First-principles data

Sc5Cu2Sb (scandium copper antimonide) (I4/mcm); r2SCAN; magnetic moment: 0.00 μB per atom
intermetallic RaPt5 (P6/mmm); r2SCAN; magnetic moment: 0.00 μB per atom
Ga4C3 (gallium carbide) (R-3m); r2SCAN; magnetic moment: 0.00 μB per atom
Ca2PtN2 (calcium platinum nitride) (Immm); r2SCAN; magnetic moment: 0.00 μB per atom
NaGdS2 (sodium gadolinium sulfide) (R-3m); r2SCAN; magnetic moment: 0.00 μB per atom; vs experimental value: saturation moment per atom = 1.8 μB (powder, 0.5 K, SQUID magnetometry)
Eu2ZnSn3 (P63/mmc); r2SCAN (remark: the magnetic order is undecided); magnetic moment: 0.00 μB per atom
BiPtS (bismuth platinum sulfide) (P213); r2SCAN; magnetic moment: 0.00 μB per atom
Nd2CuTe4 (neodymium copper telluride) (P21); r2SCAN (remark: 4f moments left out); magnetic moment: 0.00 μB per atom
intermetallic CuSn2 (Fm-3m); r2SCAN; magnetic moment: 0.00 μB per atom
La2NiTiO6 (P21/c); r2SCAN+U; magnetic moment: 0.00 μB per atom
Hf4TaN4 (hafnium tantalum nitride) (I4/m); LDA; magnetic moment: 0.00 μB per atom
Cs2HgNiCl6 (cesium mercury nickel chloride) (I4/mmm); r2SCAN+rVV10; magnetic moment: 0.00 μB per atom
PdSe2O5 (C2/c); r2SCAN+rVV10; magnetic moment: 0.00 μB per atom
CdTl2GeTe4 (I-42m); HSEsol; magnetic moment: 0.00 μB per atom
orthorhombic SnPd; r2SCAN; magnetic moment: 0.00 μB per atom
intermetallic NbZnGa2 (P4/mmm); r2SCAN+rVV10; magnetic moment: 0.00 μB per atom
Ni2SnSe3 (nickel tin selenide) (P-3m1); r2SCAN+rVV10 (remark: the magnetic order is undecided); magnetic moment: 0.00 μB per atom
CoTiO3 (R32); r2SCAN; magnetic moment: 0.00 μB per atom
wolframite-type TaScO4 (P2/c); HSE06+D3; magnetic moment: 0.00 μB per atom
TiRu3O8 (titanium ruthenium oxide) (Immm); r2SCAN (remark: the magnetic order is undecided); magnetic moment: 0.00 μB per atom
hatchite (PbAgTlAs2S5); r2SCAN; magnetic moment: 0.00 μB per atom
Ca4Zr3O10 (calcium zirconium oxide) (Pbca); r2SCAN; magnetic moment: 0.00 μB per atom
ZnMgB2O5 (P-1); HSE06; magnetic moment: 0.00 μB per atom
La7GaTi8Sb8O48 (P312); PBEsol; magnetic moment: 0.00 μB per atom